Computed values

* Ga4P2AsSb (space group Pm): PBE density 4.690 g/cm³, mean distance to the nearest neighbour 2.435 Å, lattice constant a 7.041 Å, lattice constant b 4.062 Å, lattice constant c 7.051 Å, β of the conventional cell 109.3 °
* Hg9Ni2K (space group P6/mmm): PBE density 10.84 g/cm³, mean distance to the nearest neighbour 2.873 Å, lattice constant a 9.060 Å, lattice constant c 4.226 Å, mean distance from the Ni site to its 9 nearest neighbours 2.822 Å
* Bi2RuVO6 (space group P4/mmm): PBEsol density 9.383 g/cm³, mean distance to the nearest neighbour 2.080 Å, lattice constant a 5.436 Å, lattice constant c 3.988 Å, mean distance from the V site to its 6 nearest neighbours 1.921 Å
* α-CsCl (space group Pm-3m), +0.75% biaxial strain in the (110) plane: PBE density 3.724 g/cm³, mean distance to the nearest neighbour 3.637 Å, shortest distance from Cl to its first shell of neighbours 3.637 Å, longest distance from Cl to its first shell of neighbours 3.670 Å, strain normal to the (110) plane -0.607 %; vs observed: unstrained CsCl (cubic, Pm-3m): density = 3.97 g/cm³
* α-sodium tetrahydridoborate (space group F-43m): PBEsol density 1.164 g/cm³, mean distance to the nearest neighbour 1.440 Å, lattice constant a 5.998 Å, shortest distance from Na to another atom 2.500 Å; vs observed: a = 6.148 Å (cubic F-43m, above 190 K); NaBH4 (Fm-3m): density = 1.074 g/cm³ (298 K)
* Lu3AlO6 (space group Pm): PBEsol density 8.376 g/cm³, mean distance to the nearest neighbour 2.039 Å, lattice constant a 6.060 Å, lattice constant b 3.414 Å, lattice constant c 6.603 Å, β of the conventional cell 109.9 °
* Si2GeP4 (space group P21/m): PBE density 2.660 g/cm³, mean distance to the nearest neighbour 2.272 Å, lattice constant a 9.786 Å, lattice constant b 3.727 Å, lattice constant c 9.931 Å, β of the conventional cell 119.4 °
* Pb2ZrTiO6 (lead zirconate titanate 50/50) (space group P4/mmm): PBEsol density 8.176 g/cm³, mean distance to the nearest neighbour 2.140 Å, lattice constant a 4.055 Å, lattice constant c 8.024 Å, mean distance from the Zr site to its 6 nearest neighbours 2.054 Å
* ZrTiTaN3 (space group P-3m1), P-3m1 order with 0% unlike pairs: PBEsol density 9.539 g/cm³, mean distance to the nearest neighbour 2.170 Å, lattice constant a 3.095 Å, lattice constant c 15.20 Å
* Cu3AuGe4 (space group P2/m): PBEsol density 8.671 g/cm³, mean distance to the nearest neighbour 2.489 Å, lattice constant a 5.045 Å, lattice constant b 3.917 Å, lattice constant c 6.572 Å, β of the conventional cell 90.27 °
* MoCaBa2O6 (space group I4/m): PBE density 5.576 g/cm³, mean distance to the nearest neighbour 2.147 Å, lattice constant a 5.955 Å, lattice constant c 8.510 Å, mean distance from the Mo site to its 6 nearest neighbours 1.940 Å; vs observed: a = 5.906, c = 8.388 Å (tetragonal tilted double perovskite (a0a0c-), 100 K, synchrotron X-ray powder diffraction)
* Zn5Ca (space group P6/mmm): PBE density 5.682 g/cm³, mean distance to the nearest neighbour 2.713 Å, lattice constant a 5.406 Å, lattice constant c 4.237 Å, mean distance from the Ca site to its 18 nearest neighbours 3.330 Å; vs observed: a = 5.39, c = 4.22 Å (D2d)
* In2GaSb3 (space group Cmcm): PBEsol density 5.965 g/cm³, mean distance to the nearest neighbour 2.789 Å, lattice constant a 4.486 Å, lattice constant b 27.55 Å, lattice constant c 5.989 Å, mean distance from the Sb site to its 3 nearest neighbours 2.843 Å
* cubic CaTiO3 (space group Pm-3m): PBE density 3.853 g/cm³, mean distance to the nearest neighbour 2.103 Å, lattice constant a 3.884 Å, mean distance from the Ca site to its 12 nearest neighbours 2.746 Å; vs observed: a = 3.85 Å (cubic perovskite, pseudocubic); CaTiO3 (perovskite, Pnma): density = 4 g/cm³ (approximate)
* In2SSeTe (space group R3m): PBE+D3(BJ) density 6.049 g/cm³, mean distance to the nearest neighbour 2.770 Å, lattice constant a 3.961 Å, lattice constant c 28.39 Å, mean distance from the In site to its 6 nearest neighbours 2.810 Å
* zinc blende magnesium selenide: PBEsol density 3.279 g/cm³, mean distance to the nearest neighbour 2.570 Å, lattice constant a 5.936 Å, shortest distance from Mg to another atom 2.570 Å; vs observed: MgSe (rock salt, Fm-3m): density = 4.21 g/cm³
* Zn2SSe (space group P-4m2): PBEsol density 4.850 g/cm³, mean distance to the nearest neighbour 2.357 Å, lattice constant a 3.883 Å, lattice constant c 5.490 Å, shortest distance from Zn to another atom 2.336 Å
* GaAl2N3 (space group P3m1): PBEsol density 4.258 g/cm³, mean distance to the nearest neighbour 1.904 Å, lattice constant a 3.136 Å, lattice constant c 15.18 Å, mean distance from the Al site to its 4 nearest neighbours 1.901 Å
* Ge4WPbO8 (space group P2/m): PBEsol density 6.053 g/cm³, mean distance to the nearest neighbour 1.860 Å, lattice constant a 7.650 Å, lattice constant b 3.121 Å, lattice constant c 9.310 Å, β of the conventional cell 92.36 °
* AlInSb2 (space group Cm): PBE density 6.197 g/cm³, mean distance to the nearest neighbour 2.856 Å, lattice constant a 6.423 Å, lattice constant b 5.737 Å, lattice constant c 6.387 Å, β of the conventional cell 118.7 °
* Cd6SSe3Te2 (space group P3m1): PBEsol density 7.106 g/cm³, mean distance to the nearest neighbour 2.825 Å, lattice constant a 4.019 Å, lattice constant c 20.02 Å, mean distance from the Cd site to its first shell of neighbours 2.866 Å
* Ga2NP (space group Pmc21): PBE density 4.819 g/cm³, mean distance to the nearest neighbour 2.094 Å, lattice constant a 3.551 Å, lattice constant b 6.159 Å, lattice constant c 5.811 Å, mean distance from the Ga site to its 2 nearest neighbours 2.031 Å
* MgTiO3 (space group Imma): PBEsol density 3.937 g/cm³, mean distance to the nearest neighbour 1.963 Å, lattice constant a 5.388 Å, lattice constant b 7.410 Å, lattice constant c 5.078 Å, mean distance from the Mg site to its 5 nearest neighbours 2.117 Å; vs observed: MgTiO3 (rhombohedral, R-3): density = 3.84 g/cm³
* CrW2Ta2Hf (space group C2/m): PBEsol density 15.82 g/cm³, mean distance to the nearest neighbour 2.698 Å, lattice constant a 8.756 Å, lattice constant b 5.252 Å, lattice constant c 5.161 Å, β of the conventional cell 121.9 °